| Compound | Space group | Method | Volume [Å3/atom] | measured |
|---|---|---|---|---|
| LiInSi2O6 | C2/c, #15 | HSE06 | 11 | volume = 11.19 Å³/atom (diffraction) |
| CaPtGe2 | Immm, #71 | r²SCAN | 20 | - |
| Ho2Pt | Pnma, #62 | r²SCAN | 24 | - |
| α-SrCN2 | Pnma | r²SCAN | 17 | SrCN2 (R-3m): volume = 17.12 Å³/atom (293 K, diffraction) |
| Pu4C2Cl5 | Immm, #71 | r²SCAN | 22 | - |
| ZnIn4P4S | R3m, #160 | r²SCAN | 25 | - |
| double perovskite Mn2CrSbO6 | - | r²SCAN+U | 11 | volume = 10.63 Å³/atom (300 K, diffraction) |
| Sc2NS | P63/mmc, #194 | r²SCAN | 14 | - |
| LaMgBi2 | P4/nmm, #129 | r²SCAN+rVV10 | 30 | - |
| Al3O3(PO4) | R3m, #160 | HSE06 | 10 | - |
| Ag2InGaSe4 | I-4, #82 | HSE06+D3 | 25 | - |
| ordered ZnSe0.25S0.75 | P-43m, #215 | r²SCAN+rVV10 | 20 | - |
| HfTi2O | Cmmm, #65 | r²SCAN | 14 | - |
| Ba4Zn3Ga | Pmm2, #25 | r²SCAN+rVV10 | 34 | - |
| Cd2ZnS3 | Cmc21, #36 | r²SCAN | 23 | - |
| CuCd2AlSe4 | I-4, #82 | r²SCAN | 25 | - |
| silicon monoselenide (SiSe) | P21/c, #14 | r²SCAN | 26 | - |
| TbCuAl | P-62m, #189 | r²SCAN | 19 | - |
| PuTa2Ru3 | P4/mmm | r²SCAN | 17 | - |
| Pb2IClF2 | P4mm, #99 | r²SCAN+rVV10 | 23 | - |
| Dy2CoGa6 | Fm-3m | r²SCAN | 18 | - |
| Pd4Au3Ga | I4/mmm, #139 | r²SCAN+rVV10 | 16 | - |
| chalcopyrite CuGaTe2 | I-42d | r²SCAN+rVV10 | 27 | - |
| Ni2PtB | Cmcm, #63 | r²SCAN | 10 | - |
| HfSnO4 | I41/amd, #141 | r²SCAN | 13 | - |
| CdAl4O7 | C2/c | r²SCAN0 | 12 | - |
| BaAl3Si | I4mm, #107 | r²SCAN | 22 | - |
| AlGe2As | I-42d, #122 | r²SCAN+rVV10 | 23 | - |
| AgCuZnGeTe4 | I-4, #82 | HSE06 | 29 | - |
| Hf3BN2 | Immm | r²SCAN | 12 | - |
| Pt12Si5 | I4/m, #87 | r²SCAN | 15 | - |
| CsDyZnTe3 | Cmcm, #63 | r²SCAN+rVV10 | 35 | volume = 35.46 Å³/atom (153 K, diffraction) |